{"formula": "Fe13Ge2 (110)", "sg": "#2", "xc": "r2SCAN", "work function φ [eV]": 4.08}
{"formula": "Y3GaSe2", "sg": "#71", "xc": "isotropic Eliashberg theory in r²SCAN", "r2SCAN superconducting transition temperature from isotropic Eliashberg theory including any spin-orbit correction [K]": 0.0}
{"formula": "Ga4V2O9", "sg": "#165", "case": "temperature: 300, mass of: V, mass: 69.7", "xc": "Boltzmann equation in r²SCAN+U, with V's mass set to 69.7", "remark": "without scattering by spins", "b-axis κL at 300 K (r2SCAN+U, phonon BTE, one element's mass altered) [W m-1 K-1]": 5.04, "c-axis lattice thermal conductivity at 300 K from the Boltzmann transport equation in r2SCAN+U with the atomic mass of one element modified [W m-1 K-1]": 8.59}
{"formula": "Cs2PdAs2", "sg": "#63", "xc": "HSE06", "calculated smallest direct gap [eV]": 1.87, "calculated density [g cm⁻³]": 4.97, "formation energy with respect to competing phases [meV per atom]": -110}
{"formula": "Sc2GeTe4", "sg": "C2/m", "xc": "AMSET without the carriers' screening of phonons (r²SCAN's bands fitted to HSE06's, with spin-orbit coupling)", "polar optical phonon (POP) fraction of intrinsic electron scattering at 300 K [%]": 98, "best-to-worst-axis S²σ ratio at 300 K from AMSET, at the electron concentration that maximizes the best-axis S²σ": 1.1, "maximum n-type power factor along the best axis at 300 K (AMSET) [μW/(cm K²)]": 18.1, "electrical conductivity σ calculated with AMSET for 10¹⁹ cm⁻³ electron doping at 300 K [S/cm]": 119, "μn from AMSET at 300 K and 10¹⁹ electrons/cm³ [cm² V⁻¹ s⁻¹]": 74}
{"formula": "Cu2BeSnTe4 (102)", "sg": "#121", "xc": "r²SCAN+rVV10", "γ_surf [J m-2]": 0.54}
{"formula": "Mg2CoNb2O8", "sg": "#15", "xc": "HSE06, on the structure from r²SCAN+U, of the electrons alone, at long wavelengths", "HSE06 refractive index": 2.035, "Δn (HSE06)": 0.079}
{"formula": "Sr3P4", "sg": "#43", "xc": "r2SCAN", "calculated density [g cm⁻³]": 3.51, "formation energy with respect to competing phases [meV per atom]": -16, "atomisation energy per atom [eV per atom]": 3.85}
{"formula": "In2Sn3S7", "sg": "#11", "xc": "DD-r²SCANH with spin-orbit coupling", "calculated bandgap energy [eV]": 1.07}
{"formula": "Cs4FeMo3O12", "sg": "#9", "xc": "r²SCAN+U", "formation enthalpy [eV per atom]": -2.10}
{"formula": "alpha-MgPd3", "xc": "r2SCAN", "formation enthalpy [eV per atom]": -0.47}
{"formula": "V2Si2O7", "sg": "#2", "xc": "HSE06", "calculated bandgap energy [eV]": 3.24}
{"formula": "YZr3N4", "sg": "Pm-3m", "xc": "r2SCAN", "plasma energy ħω_p (r2SCAN) [eV]": 7.42, "r2SCAN square-wire resistivity ρ (w = 8 nm, T = 300 K) [μΩ-cm]": 24.9, "Ziman resistivity ρe-ph at T = 77 K [μΩ-cm]": 1.59, "Drude mean free time of electrons at 300 K from the r2SCAN functional [fs]": 5.3, "phonon-limited (1/ρ)(dρ/dT) at T = 300 K from r2SCAN [% per K]": 0.423, "ratio of the largest to the smallest principal resistivity calculated with r2SCAN": 1.00}
{"formula": "AgGaSeS (11-1)", "sg": "#9", "xc": "r2SCAN", "γ_surf [J m-2]": 0.40}
{"formula": "chalcopyrite MgSnAs2", "xc": "r2SCAN", "calculated smallest direct gap [eV]": 0.96}
{"formula": "ThAsS", "sg": "#129", "xc": "rev-vdW-DF2", "cell volume per atom [A^3/atom]": 22.3}
{"formula": "NaTaN2", "sg": "#166", "xc": "r2SCAN", "calculated bandgap energy [eV]": 1.63}
{"formula": "Y4NiMn3O12", "sg": "#2", "xc": "r2SCAN", "shear modulus [GPa]": 80, "E-modulus [GPa]": 211}
{"formula": "Th5C", "sg": "#166", "xc": "r2SCAN", "B0 [GPa]": 57}
{"formula": "VCoSb", "sg": "#216", "xc": "r²SCAN, for the best-conducting or the mean polarisation", "remark": "above a zero of ε1 at 0.70 eV that is too damped to count", "lowest plasmon excitation energy (polarization-averaged or polarized along the best-conducting direction) [eV]": 17.49}
{"formula": "BaCa5O6", "sg": "#12", "xc": "r2SCAN", "total magnetic moment per atom [Bohr magnetons per atom]": 0.00}
{"formula": "SnSe3", "sg": "#11", "xc": "r²SCAN+rVV10", "net transport spin polarization along the majority-spin direction [%]": 0.00, "rms Fermi velocity [10⁵ m/s]": 3.63, "smallest principal value of the plasma frequency tensor [eV]": 0.93, "ρλ [10⁻¹⁶ Ω m²]": 119.1, "minimum ρλ over the transport axes [10⁻¹⁶ Ω m²]": 87.7, "resistivity times electron mean free path along the axis where the product is largest [10⁻¹⁶ Ω m²]": 209.3}
{"formula": "La2GeTe4", "sg": "I-42d", "case": "(211) surface", "xc": "r²SCAN+rVV10", "remark": "perhaps lowered by a distortion", "γ_surf [J m-2]": 0.43}
{"formula": "NbTe2", "sg": "P-6m2", "measured": "NbTe2 (C2/m): volume 26.20 Å³/atom (diffraction)", "xc": "r²SCAN+rVV10", "cell volume per atom [A^3/atom]": 27.5}
{"formula": "zinc blende GaP", "measured": "thermal conductivity 100 W/(m K) (300 K)", "xc": "Boltzmann equation in r²SCAN", "κph anisotropy ratio (max/min, 300 K, r2SCAN-BTE)": 1.00, "κ_lat along the lowest-conductivity axis (T = 300 K, BTE, r²SCAN) [W m-1 K-1]": 102.06, "mean relative phonon linewidth at 300 K (r2SCAN) [%]": 0.6, "orientation-averaged phonon thermal conductivity at 300 K from r²SCAN Boltzmann transport calculations [W m-1 K-1]": 102.06}
{"formula": "Cu2ZnGeSeS3", "sg": "#8", "xc": "HSE06", "formation enthalpy [eV per atom]": -0.56}
{"formula": "BaLaMgRuO6", "sg": "F-43m", "case": "(211) surface", "xc": "r2SCAN", "remark": "perhaps lowered by a distortion", "γ_surf [J m-2]": 1.41}
{"formula": "Ti4CdC3", "sg": "#194", "xc": "r2SCAN", "B0 [GPa]": 164}
{"formula": "full-Heusler Co2VSi (331)", "xc": "r2SCAN", "work function φ [eV]": 4.59}
{"formula": "ScTi2Pb", "sg": "#63", "xc": "r2SCAN", "calculated density [g cm⁻³]": 7.01, "formation energy with respect to competing phases [meV per atom]": 120, "atomisation energy per atom [eV per atom]": 4.26, "DOS at the Fermi level [per eV per atom]": 0.64}
{"formula": "Ca3GaAs3", "sg": "#62", "xc": "Boltzmann equation in the hybrid HSE06", "fractional contribution of the wave-like channel to κph at T = 300 K (BTE, HSE06 force constants) [%]": 13.00, "HSE06 Boltzmann-transport lattice thermal conductivity anisotropy (highest/lowest direction) at 300 K": 2.38, "lowest directional lattice thermal conductivity at 300 K from the Boltzmann transport equation with HSE06 [W m-1 K-1]": 1.23, "phonon ⟨Γ/ω⟩ at 300 K (HSE06, BTE) [%]": 1.50, "orientationally averaged κph at T = 300 K from the BTE with HSE06 force constants [W m-1 K-1]": 1.89, "directionally averaged HSE06 κL at 300 K with 20 nm grains [W m-1 K-1]": 1.11}
{"formula": "Cu2ZnSiSe4", "sg": "#31", "xc": "derived from AMSET without the carriers' screening of phonons (r²SCAN's bands fitted to HSE06's, with spin-orbit coupling), and from the phonons' Boltzmann equation (r²SCAN)", "figure of merit zT at 600 K and optimal hole doping, with κl scaled from its 300 K value": 0.186}